Calculated properties

LaAlF6 [No. 166] by r2SCAN → incompressibility 121 GPa
Ti2MnFe [No. 225] by r2SCAN (remark: the magnetic order is undecided) → maximum local moment m_max 2.65 Bohr magnetons, magnetization 0.40 T, absolute spin polarisation at the Fermi level 46 %
Y2GeTe7 [No. 35] by vdW-DF-cx → theoretical density 6.52 g/cm³, decomposition energy (negative if stable) 42 meV/atom, total DOS at the Fermi energy 0.28 per eV per atom
ZnGa2Te2Se2 [No. 5] by r2SCAN+rVV10 → net magnetic moment μ 0.00 μB/atom
Zr2Nb4In [No. 139] by anisotropic Eliashberg theory in r2SCAN → anisotropic Eliashberg Tc (r2SCAN) 12.8 K
LaC2 [Immm] by r2SCAN, quasi-harmonic to first order → average linear CTE at room temperature (r2SCAN) 8.2 10⁻⁶/K, r2SCAN average linear TEC in the range 300–1000 K 9.0 10⁻⁶/K, r2SCAN Grüneisen parameter γ at room temperature 1.26, thermal pressure coefficient αK_T at room temperature calculated with r²SCAN 2.34 MPa/K
BS [No. 166], temperature: 300 by Boltzmann equation in r2SCAN+rVV10 → mean phonon Γ/ω (r2SCAN+vdW, 300 K) 0.2 %, r2SCAN BTE coherent share of κ_lat at room temperature 0.11 %
NbP2 [No. 36] by r2SCAN → net magnetic moment μ 0.00 μB/atom
ScGe [No. 62] by r2SCAN → cell volume per atom 19.0 Å³ per atom
Li2Sr5Ca10Si4S18 [No. 166], (0001) face by r2SCAN+rVV10 → specific surface energy 0.26 J/m2
TlCoPO4 [No. 4] by r2SCAN+U (remark: the magnetic order is undecided) → net magnetic moment μ 0.00 μB/atom
VO2 [Pbcn] by r2SCAN → modulus of rigidity 96 GPa, elastic modulus (E) 249 GPa
Ba6SnNb4O18 [R-3m] by Boltzmann equation in r2SCAN → r2SCAN BTE coherent share of κ_lat at room temperature 17.00 %, maximum-to-minimum directional phonon thermal conductivity ratio at room temperature from the r²SCAN functional 1.5, lowest directional κL at room temperature (r2SCAN) 2.22 W/(m K), average frequency-normalised phonon broadening at room temperature at the r2SCAN level 2.3 %, average κL at room temperature (BTE, r2SCAN) 2.99 W/(m K)
Fe2Sn3Sb [No. 42] by r2SCAN → maximum local moment m_max 2.67 Bohr magnetons, magnetization 0.46 T, absolute spin polarisation at the Fermi level 2 %, energy advantage of parallel spin alignment over the best alternative arrangement 5 meV per magnetic atom
BiScO3 [No. 161] by r2SCAN+rVV10 → cell volume per atom 13.6 Å³ per atom [experiment: BiScO3 (C2): volume 13.73 Å³/atom (diffraction)]
ScNb2MoC3H [No. 123] by PBEsol → calculated VBM–CBM gap 0.00 eV
ZnInNS [R3m] by HSE06 with spin-orbit coupling where it matters, over all directions → conduction-band effective mass 0.12 mₑ
SnP [Cmcm] by r2SCAN → √⟨v_F²⟩ 11.13 10⁵ m/s, plasma frequency ωp along a 8.59 eV, unscreened plasma frequency along b 1.67 eV, c-axis plasma frequency 8.67 eV
Ba3La2Ge2Se4 [No. 166], wavelength: 555, thickness: 200 by PBEsol, from the optical spectrum → ωp,intra 2.11 eV
TiVMoB6 [No. 183] by r2SCAN → modulus of rigidity 228 GPa, elastic modulus (E) 542 GPa
BaPd5Sb4 [I-4] by PBEsol → net magnetic moment μ 0.00 μB/atom
ScTiRu2 [No. 123] by PBEsol → enthalpy of formation -0.65 eV atom⁻¹
Ge2SiO6 [No. 136], temperature: 300 by Boltzmann equation in r2SCAN → r2SCAN direction-averaged lattice thermal conductivity κL at room temperature 36.4 W/(m K), minimum over directions of the lattice thermal conductivity κl at room temperature from r2SCAN Boltzmann transport 33.45 W/(m K), max/min LTC anisotropy at room temperature (DFT-r2SCAN + BTE) 1.27, mean relative phonon linewidth at room temperature (BTE, r2SCAN) 0.74 %, r2SCAN BTE coherent share of κ_lat at room temperature 1.36 %
Sr3LaAgMn2O9 [No. 143], (10-11) face by r2SCAN+U (remark: may be polar) → specific surface energy 1.17 J/m2
MgHgCd [No. 107] by r2SCAN+rVV10 → cell volume per atom 20.9 Å³ per atom
KW2SbO8 [No. 1] by r2SCAN+rVV10 → theoretical density 6.23 g/cm³, cohesive energy 5.77 eV atom⁻¹
Zr10Ni10Cu3Sn4Bi9 [R3] by r2SCAN → cell volume per atom 21.1 Å³ per atom
ZnBeSe2 [No. 115] by HSE06 → calculated Eg^dir 3.45 eV, calculated SOC-corrected band gap 3.31 eV, theoretical density 4.83 g/cm³, decomposition energy (negative if stable) 33 meV/atom
Si10C9 [No. 21], carriers: holes by HSE06 (remark: or more) → largest eigenvalue of the HSE06 hole effective mass tensor 50 mₑ
CsSiAsTe [No. 186] by r2SCAN → incompressibility 22 GPa
GaGeSiP [No. 160] by TASK → calculated Eg,dir^TASK − Eg,fund^TASK 0.55 eV
ZnAs6 [No. 8] by HSE06 → enthalpy of formation -0.04 eV atom⁻¹